formula; space group; functional; result; lab value
cubic perovskite EuH3Li; -; r2SCAN+U, with Eu²⁺ and U = 5 eV; "r2SCAN+U energy of the lowest unoccupied 4f state 8.7 eV; top of the occupied 4f states (r2SCAN+U) -1.4 eV"; -
Lu3Ni2O9Ta; Pna2_1, orthorhombic; r2SCAN+U; "mass per unit volume 9.53 g/cm^3; signed distance to the hull of all other phases (positive above) 46 meV per atom"; -
Mo2S4V; C2/m, monoclinic; r2SCAN meta-GGA; calculated E_g^dir 0.14 eV; -
Co15Cu2Lu2; C2/m, monoclinic; r2SCAN meta-GGA; "maximum on-site magnetic moment 1.93 Bohr magnetons; μ_0M_s 1.24 T; abs(P(E_F)) 60 %; E(lowest non-FM order) − E(FM) 87 meV per magnetic atom"; -
Mo4N5Nb3; P-6m2, hexagonal; r2SCAN meta-GGA; formation energy per atom -0.82 eV atom⁻¹; -
Au3CsO4; C2/m, monoclinic; r2SCAN meta-GGA; calculated E_g^dir 1.50 eV; -
UCuPN; P4/nmm; r2SCAN meta-GGA; "maximum on-site magnetic moment 1.06 Bohr magnetons; μ_0M_s 0.21 T; abs(P(E_F)) 79 %; E(lowest non-FM order) − E(FM) 35 meV per magnetic atom"; -
AuGeLi2; F-43m, cubic; r2SCAN meta-GGA; "shear modulus μ 35 GPa; E 90 GPa"; -
CaKSe3Y; P2_1/m, monoclinic; r2SCAN+rVV10; "mass per unit volume 4.03 g/cm^3; signed distance to the hull of all other phases (positive above) 32 meV per atom; cohesive energy 4.72 eV atom⁻¹"; -
NiCoAl2O6; R3; r2SCAN+U; volume per atom 8.8 Å3/atom; -
HeO2Si; P3_121, trigonal; PBE0; "calculated E_g^dir 9.97 eV; mass per unit volume 2.56 g/cm^3; signed distance to the hull of all other phases (positive above) 130 meV per atom"; -
NaH2BS3O12; P1; r2SCAN+rVV10; formation energy per atom -1.57 eV atom⁻¹; -
Rh2O3(II)-type diiron trioxide; Pbcn, orthorhombic; HSE06 hybrid DFT; volume per atom 9.8 Å3/atom; Fe2O3 (R-3c): volume = 10.06 Å³/atom (diffraction)
sodium metaantimonate; C2/m, monoclinic; r2SCAN meta-GGA; net spin moment 0.00 μB/atom; -
Bi2Mn3; Ibam, orthorhombic; r2SCAN meta-GGA; formation energy per atom 0.04 eV atom⁻¹; -
LaThO2N; P3m1; r2SCAN meta-GGA; volume per atom 16.2 Å3/atom; -